First-principles data

orthorhombic Hf2ZrSiO8 (Pmm2, No. 25) by HSEsol -> computed Eg (direct) 3.225 eV
PbSiF6 (R-3) by HSE06@PBE -> computed Eg (direct) 7.383 eV
hexagonal BaFe2Al9 (P6/mmm, No. 191), -1% biaxial strain in the (0001) plane by PET-MAD-S 1.6 (machine-learned potential) -> strain-induced change in total energy 1.749 meV per atom, average in-plane normal stress (+ tensile, − compressive) -1.567 GPa
LaFe4P12 (Im-3), +1.5% biaxial strain in the (001) plane by PBEsol -> V/N 14.0 A^3/atom; vs measured: unstrained LaFe4P12 (Im-3): volume = 14.13 Å³/atom (diffraction)
BaHfS2 (R3m) by MACE-MPA-0 (machine-learned potential) -> ΔEf -1.24 eV atom⁻¹
FeIr3Ni3Ge (P4mm) by MACE-MPA-0 (machine-learned potential) (remark: not the ground state) -> elastic stiffness constant C44 112.7 GPa
C14 ScFe2, -1% biaxial strain in the (0001) plane by PBEsol -> out-of-plane strain ε⊥ for the (0001) orientation 0.601 %
tetragonal TiVCu3In3 (P4mm, No. 99) by PBE (remark: doubtful: it includes the strain energy of another functional's geometry) -> ΔEf 0.11 eV atom⁻¹
orthorhombic Ca2Sn (Pnma, No. 62) by PBE -> longest Sn–X distance (X = first-shell neighbor) 3.696 Å
trigonal Pb2Mg2S3Se (P3m1, No. 156) by rev-vdW-DF2 (remark: doubtful: it includes the strain energy of another functional's geometry) -> ΔEf -0.89 eV atom⁻¹
tetragonal Sc2InN3 (I4/mmm, No. 139), -0.5% biaxial strain in the (001) plane by HSE03 -> computed E_gap 1.37 eV
orthorhombic ordered Ta0.25Nb0.75N (Pmm2, No. 25), +1.5% uniaxial strain along [010] by SCAN -> computed E_gap 0.60 eV